DFT results

HgMgTe2 (P3m1), (11-20)-oriented surface, 9.2 Å thick layer / rev-vdW-DF2 / electron affinity: 4.2 eV
Co6Cu (C2/m), (001)-oriented surface, 22.0 Å thick layer / r2SCAN / density of states within about 0.2 eV of the Fermi level: 0.738 states/eV per atom / spin polarisation near the Fermi level: -63.51 % / largest spin moment on one atom: 2.061 μB
AlB2-type MgB2 (P6/mmm), Cu substituting for Mg, 6.25% Cu / r2SCAN / density of states within about 0.4 eV of the Fermi level: 0.218 states/eV per atom
CaFeIrP2 (I-4m2) / v2-sregTM / density of states within about 0.4 eV of the Fermi level: 0.390 states/eV per atom
HfMoSi6Ti (P2), neutral antisite Hf on the Mo sublattice, vs. pure elements, 36 atoms/cell / PBEsol / formation energy: 0.1 eV
CaCu2O4Sb2Se2 (I4/mmm) / LDA / density of states within about 0.4 eV of the Fermi level: 0.374 states/eV per atom
PoS (P1) / PBEsol / calculated widest gap near the Fermi level: 0.406 eV / calculated gap between filled and empty levels: 0.406 eV
AuNb6Ru (Pm-3), Ag substitutional on Au, 1/4 substitution / TASK / density of states within about 0.4 eV of the Fermi level: 0.712 states/eV per atom
O4SiZn2 (I-42m) / SCAN / calculated smallest direct gap: 3.717 eV [observed: O4SiZn2 (willemite, R-3): band gap = 5.4 eV]
NiPt2W, (100) slab, thickness ≈ 10 Å, indexed as {110} in the underlying tetragonal cell / GAM / calculated band gap: 0.0 eV
As2Ga5Sb3 (I-4m2), (100)-oriented surface, 4.2 Å thick layer / GAM / electron affinity: 3.8 eV
zincblende TeZn, Ir substitutional on Zn, 1/16 substitution / DD-r²SCANH / calculated widest gap near the Fermi level: 1.314 eV / calculated gap between filled and empty levels: 1.314 eV / net spin moment of the cell: 3 μB / largest spin moment on one atom: 1.569 μB [observed: undoped TeZn (F-43m): band gap = 2.26 eV]
CdGeO4Zn (Cm), neutral F in an interstitial position, 28-atom simulation cell / GAM / net spin moment of the cell: 1 μB / largest spin moment on one atom: 0.128 μB
AsGePZn (Cc) / LDA / hole mass (harmonic mean over directions): 0.103 m_e
BaScSn (P4/nmm) / r2SCAN / density of states within about 0.2 eV of the Fermi level: 1.155 states/eV per atom
Hf5Co4Zn (P4/mmm), (110) surface, 8.9 Å film / HSE06 (remark: doubtful) / work function: 4.1 eV
Ca2MnPd9 (P4/mmm), neutral antisite Pd on the Ca sublattice, vs. pure elements, 24 atoms/cell / SCAN+rVV10 (remark: doubtful: it includes the strain energy of another functional's geometry) / formation energy: 2.1 eV
CN4Sc5 (I4/m) / HSE06 (remark: doubtful: it includes the strain energy of another functional's geometry) / formation energy: -1.7 eV per atom
Ba2Ti2O5 (P4/mmm), neutral Ti interstitial, 36-atom cell, from the pure elements / r²SCAN+SOC / formation energy: 4.5 eV
NiAs-type MgTe (P63/mmc), Re substituting for Mg, 1 in 18 / PBEsol / substitution energy: 4.5 eV
Hg3InMg3Tl2Y3 (Imm2) / PBEsol / mean distance from In to its 8 nearest neighbours: 3.112 Å
CuO4Sr (P-1) / PBEsol (remark: doubtful) / hole mass (harmonic mean over directions): 3.032 m_e
CaCl6CsMn (C2) / HSE12 (remark: doubtful) / mean electron effective mass: 6.72 electron masses
CrO4Pd (I4_1md), (100)-oriented surface, 9.5 Å thick layer / PBEsol / density of states within about 0.2 eV of the Fermi level: 0.446 states/eV per atom / spin polarisation near the Fermi level: 37.52 % / largest spin moment on one atom: 1.573 μB
wolframite-type MoNiO4 (P2/c) / PBEsol (remark: not the ground state) / calculated gap between filled and empty levels: 0.098 eV
NiPdPtTe6 (P312) / AM05 / volume: 24 Å³ per atom
GaPSe4 (P-42c), Sb substituting for Se, 1 in 32 / TM / net spin moment of the cell: 1 μB / largest spin moment on one atom: 0.144 μB
MnNi5Pt6 (P2/m), (001)-oriented surface, 6.5 Å thick layer / PBEsol / calculated band gap: 0.0 eV
Rb5AgAs2 (R-3m), Sn substituting for As, 1 in 8 / LDA / calculated gap between filled and empty levels: 0.000 eV
HfPt7 (C2/m), neutral antisite Hf on the Pt sublattice (next to 12 Pt), 32-atom simulation cell / PBEsol / density of states within about 0.4 eV of the Fermi level: 0.740 states/eV per atom
As4BeSi2Zn (I-4) / HSE06 / calculated widest gap near the Fermi level: 1.788 eV / calculated gap between filled and empty levels: 1.788 eV
CMgNb2 (Cm) / HSE03 (remark: doubtful: the average over energy may be far from the value at the Fermi level itself, and can even change the other way) / density of states within about 0.4 eV of the Fermi level: 0.469 states/eV per atom